According to PBEsol, Zr₁₂Al₅GaN₆ (No. 189) has a formation energy of -1.24 eV/atom.
According to mBEEF, Cu₂Ga₂S₅ (No. 194) (remark: doubtful: it includes the strain energy of another functional's geometry) has a formation energy of -0.40 eV/atom.
According to PBEsol, Pd₂In (No. 12) has a formation energy of -0.53 eV/atom. In the lab, Pd2In (Pnma) shows a formation enthalpy of -181.2 kJ/mol, or -0.6261 eV/atom (powder, 320 K, liquid-tin solution calorimetry).
At the r²SCAN level, Mn₅Pd (No. 164) (remark: doubtful) shows a formation energy of 0.56 eV/atom.
At the r²SCAN+rVV10 level, TiPt₃Au₂ (No. 65) shows a formation energy of -0.50 eV/atom.
According to HSE06, Tl2MnSiS4 (I-42m) has a formation energy of -0.76 eV/atom.
According to PET-OMAD-S (machine-learned potential), Sn₂Zn₂TeSSe₂ (No. 156) (remark: doubtful: it includes the strain energy of another functional's geometry) has a formation energy of -0.33 eV/atom.
According to LDA, NbCu₂ (No. 71) has a formation energy of 0.11 eV/atom.
According to PBEsol, TiPt3 (Pmmn) has a formation energy of -0.85 eV/atom.
According to LDA, Ag₃HfF₇ (No. 160) (remark: doubtful: it includes the strain energy of another functional's geometry) has a formation energy of -2.39 eV/atom.
At the MS2 level, LiGe₂P₃ (No. 44) (remark: doubtful: it includes the strain energy of another functional's geometry) shows a formation energy of -0.21 eV/atom.
At the r²SCAN level, SrLaCu₂Sn₁₂ (No. 139) shows a formation energy of -0.06 eV/atom.
According to r²SCAN, Nb2GaSi (P63/mmc) has a formation energy of -0.23 eV/atom.
According to LAK, SrBaSb (I4/mmm) (remark: doubtful: it includes the strain energy of another functional's geometry) has a formation energy of -0.88 eV/atom.
According to vdW-DF3-opt2, Sr₂IrRhZn₄ (No. 38) (remark: doubtful: it includes the strain energy of another functional's geometry) has a formation energy of -0.35 eV/atom.
At the r²SCAN level, TaAl2 (P6422) shows a formation energy of -0.08 eV/atom.